Calculated properties

rVV10 predicts that C6H2F4O2 [P21/c, #14] (+2% (010) biaxial strain) has a volume of 10.5 Å³/atom.
r2SCAN gives SrZnO2 [R-3m] (-1% biaxial strain in the (10-10) plane) a volume of 18.7 Å³/atom. In the lab, unstrained SrZnO2 (Pnma) shows a volume of 13.90 Å³/atom (diffraction).
HSE06 predicts that PtGe4 [P3121, #152] has a volume of 17.8 Å³/atom.
PBEsol gives In2NAs [P3m1, #156] a volume of 21.4 Å³/atom.
PET-MAD-S 1.6 (machine-learned potential) gives SrLi2SiTe4 [I222] a volume of 29.8 Å³/atom.
PBEsol gives SiSeS [P4/mbm, #127] a volume of 18.4 Å³/atom.
MACE-MPA-0 (machine-learned potential) gives LaRu12B6 [R-3m] a volume of 12.7 Å³/atom.
r²SCAN-L predicts that CdGa2SnAs4 [I-42m] has a volume of 25.7 Å³/atom.
PBEsol predicts that ordered Ba0.5Sr0.5SO4 [P-3m1, #164] has a volume of 16.7 Å³/atom.
PET-OMat-S+D3(BJ) (machine-learned potential) gives InN a volume of 15.8 Å³/atom. Measurements on InN (P63mc) find a volume of 15.39 Å³/atom (diffraction).
SevenNet-0+D3(BJ) (machine-learned potential) predicts that Ba3ZnSe4 [R-3c] has a volume of 32.1 Å³/atom.
rVV10 predicts that C6H11NO2 [P-1, #2] (+1.5% uniaxial strain parallel to [010]) has a volume of 7.7 Å³/atom. In the lab, unstrained C6H11NO2 (P-1) shows a volume of 8.07 Å³/atom (293 K, diffraction).
Hartree-Fock predicts that SrSe2 [C2/c, #15] has a volume of 33.1 Å³/atom.
r2SCAN predicts that Nb3SnGe5 [C2, #5] has a volume of 17.0 Å³/atom.
PET-OMAD-S (machine-learned potential) gives ordered Cd0.2Hg0.8Se0.3S0.1Te0.6 [Pm, #6] a volume of 31.8 Å³/atom.
PBEsol predicts that LiTcO4 [Cmcm] has a volume of 13.1 Å³/atom.
HSE06 gives NiFe8Pt3 [P2/m, #10] a volume of 13.5 Å³/atom.
HSE06 predicts that Ni2NbGe2 [I4/mmm] has a volume of 13.8 Å³/atom.
PBEsol predicts that HfZr2Pt4Bi4 [I-42m, #121] has a volume of 24.1 Å³/atom.
PBEsol predicts that ordered Al0.125In0.375Ga0.5P0.75Sb0.25 [Pm, #6] has a volume of 24.1 Å³/atom.
r2SCAN gives Sc2SnSb [Cmcm, #63] a volume of 24.7 Å³/atom.
PBEsol gives Bi3SbS3 [P21/m] a volume of 29.8 Å³/atom.
r2SCAN predicts that Sr2MnWO6 [P21/c, #14] (+1.6% (100) biaxial strain) (remark: not the ground state) has a volume of 13.1 Å³/atom. When unstrained Sr2MnWO6 (P21/c) is measured, the volume is 12.92 Å³/atom (diffraction).
r2SCAN gives δ-Pd2Al3 [P-3m1, #164] a volume of 15.9 Å³/atom.